Simulation summary

AlInN2 (space group P3m1) by PBE → cell parameter a 3.337 Å, lattice parameter c 5.507 Å
PdZrWS6 (space group Cm), Cl substituting for S (site 3 of 6), 1 in 18 by PBE+D3(BJ) → cell parameter a 11.44 Å, b 3.280 Å, lattice parameter c 9.798 Å, average of the 3 shortest interatomic distances from the doping site 2.560 Å, ΔV_atom/V_atom 1.104 %
SiO2 (silica) (space group P1), Al_Si center (site 3 of 4), 1 in 16 by PBE → cell parameter a 4.958 Å, b 7.189 Å, lattice parameter c 7.167 Å, average of the 4 shortest interatomic distances from the doping site 1.753 Å, ΔV_atom/V_atom 1.499 %
Cu5Mg3 (space group C222) by PBEsol → cell parameter a 5.282 Å, b 7.897 Å, lattice parameter c 5.324 Å
InS (indium monosulfide), two-dimensional crystal by PBEsol → cell parameter a 3.880 Å, b 5.804 Å, mean nearest-neighbor separation 2.521 Å, geometric thickness (center to center of the outermost atoms) 3.113 Å, mean interatomic distance between sulfur and its 3 nearest neighbouring atoms 2.538 Å
CsCaCl3 (cesium calcium chloride) (space group Cmmm), Y_Ca center, under -1.5% of biaxial strain in the (110) plane (on the ordered crystal's own axes), 16.7% Y by PBE → cell parameter a 7.613 Å, b 7.827 Å, lattice parameter c 5.383 Å, average of the 6 shortest interatomic distances from the doping site 2.702 Å, ΔV_atom/V_atom 0.106 %
BP, sheet by PBE → cell parameter a 3.216 Å, geometric thickness (center to center of the outermost atoms) 0.000 Å
CuPt-ordered In2PAs (space group R3m) by PBEsol → cell parameter a 4.231 Å, lattice parameter c 20.74 Å, mass density 5.199 g/cm3, mean nearest-neighbor separation 2.570 Å, shortest interatomic distance d_min 2.548 Å
AlBN2 (space group Cm), zinc dopant on a boron site (site 3 of 3), dopant: Zn, 16.7% by PBE+D3(BJ) → cell parameter a 9.463 Å, b 2.866 Å, lattice parameter c 8.295 Å, average of the 4 shortest interatomic distances from the doping site 1.950 Å, ΔV_atom/V_atom 5.699 %
Fe3Mn2 (space group Fmmm) by PBEsol → cell parameter a 2.759 Å, b 3.908 Å, lattice parameter c 19.87 Å, mass density 8.602 g/cm3, mean nearest-neighbor separation 2.392 Å, shortest interatomic distance d_min 2.392 Å
BiSbTe3 (space group R-3m), P_Te center (next to 3 Sb), 5.56% P by PBE+D3(BJ) → cell parameter a 4.289 Å, lattice parameter c 59.98 Å, average of the 3 shortest interatomic distances from the doping site 2.661 Å, ΔV_atom/V_atom -2.041 %
InAl (space group P4/mmm) by r2SCAN (remark: doubtful: the k-mesh, or the interpolation on it, may be too coarse) → cell parameter a 3.205 Å, lattice parameter c 4.145 Å
Ga3SbS4 (space group I4/mmm) by PBE → cell parameter a 5.477 Å, lattice parameter c 10.90 Å
In3P2Sb (space group P3m1) by PBEsol → cell parameter a 4.297 Å, lattice parameter c 10.59 Å, mass density 5.181 g/cm3, mean nearest-neighbor separation 2.585 Å, shortest interatomic distance d_min 2.534 Å
PdPt3Co4 (space group Cmmm) by PBEsol → cell parameter a 5.300 Å, b 14.65 Å, lattice parameter c 2.648 Å
NbSiC2 (space group R3m), P_C center (3-fold site), 1 in 14 by PBE → cell parameter a 3.236 Å, lattice parameter c 16.94 Å, average of the 3 shortest interatomic distances from the doping site 2.268 Å, ΔV_atom/V_atom 3.283 %
YLa (space group P63/mmc) by PBE → cell parameter a 3.680 Å, lattice parameter c 11.93 Å, mass density 5.409 g/cm3, mean nearest-neighbor separation 3.661 Å, shortest interatomic distance d_min 3.661 Å
Li3FeN2 (space group C2/c) by PBEsol → cell parameter a 6.623 Å, b 9.399 Å, lattice parameter c 4.612 Å
ScYN2 (space group C2/m) by PBEsol → cell parameter a 10.94 Å, b 3.303 Å, lattice parameter c 5.738 Å, mass density 5.266 g/cm3, mean nearest-neighbor separation 2.283 Å, lattice angle β of the conventional cell 100.1 deg
Ni3CoSi8 (space group Cmmm), Cu_Ni center (site 1 of 2), 1 in 6 by PBEsol → cell parameter a 7.611 Å, b 10.79 Å, lattice parameter c 3.802 Å, average of the 8 shortest interatomic distances from the doping site 2.385 Å, ΔV_atom/V_atom 1.737 %
AlB2-type yttrium diboride by r2SCAN → cell parameter a 3.301 Å, lattice parameter c 3.862 Å; vs measured: a = 3.304, c = 3.846 Å (diffraction)
CuPt-ordered Ga2PAs (space group R3m), Te substituting for As, 1 in 7 by PBEsol → cell parameter a 3.957 Å, lattice parameter c 19.42 Å, average of the 4 shortest interatomic distances from the doping site 2.665 Å, ΔV_atom/V_atom 2.826 %
Ni2Co2FeAl3 (space group I4mm) by PBEsol → cell parameter a 4.047 Å, lattice parameter c 11.16 Å
In2AlAs3 (space group I-4m2) by r2SCAN → cell parameter a 4.213 Å, lattice parameter c 17.89 Å
NiCoO4 (space group P2/m) by PBE+D3(BJ) → cell parameter a 4.384 Å, b 2.814 Å, lattice parameter c 4.876 Å, mass density 5.013 g/cm3, mean nearest-neighbor separation 1.871 Å, lattice angle β of the conventional cell 90.11 deg
Sn2La (space group Cmmm) by PBEsol → cell parameter a 4.541 Å, b 15.59 Å, lattice parameter c 4.706 Å, mass density 7.500 g/cm3, mean nearest-neighbor separation 3.206 Å, shortest interatomic distance d_min 3.146 Å
ZrHfBr8 (space group P2), Se_Br center (site 2 of 4), 1 in 32 by PBE+D3(BJ) → cell parameter a 6.538 Å, b 7.805 Å, lattice parameter c 6.688 Å, mean separation between the doped site and its nearest neighbour (NN) 2.508 Å, ΔV_atom/V_atom -0.115 %
CaB2SnO6 (space group R-3) by PBEsol → cell parameter a 4.877 Å, lattice parameter c 16.06 Å, mass density 4.163 g/cm3, mean nearest-neighbor separation 1.549 Å, mean interatomic distance between boron and its 3 nearest neighbouring atoms 1.383 Å; vs measured: a = 4.86, c = 15.95 Å, density 4.22 g/cm³ (nordenskiöldine, dolomite type, calculated from X-ray cell)
HfSSe (space group C2/m) by r2SCAN+D3(BJ) → cell parameter a 13.60 Å, b 3.685 Å, lattice parameter c 6.368 Å, mass density 6.757 g/cm3, mean nearest-neighbor separation 2.572 Å, lattice angle β of the conventional cell 116.9 deg
AgSnSe2 (silver tin diselenide) (space group R-3m) by PBE → cell parameter a 4.065 Å, lattice parameter c 19.78 Å, mass density 6.767 g/cm3, mean nearest-neighbor separation 2.853 Å, shortest interatomic distance d_min 2.837 Å; vs measured: AgSnSe2 (cubic, Fm-3m): density 6.98 g/cm³ (X-ray density)
AgSc, film, in (110) orientation,, about 10 Å thick by PBEsol → cell parameter a 3.381 Å, b 4.782 Å, mean nearest-neighbor separation 2.829 Å, geometric thickness (center to center of the outermost atoms) 7.265 Å
TaNbP2O10 (space group P4mm) by PBE → cell parameter a 6.501 Å, lattice parameter c 4.123 Å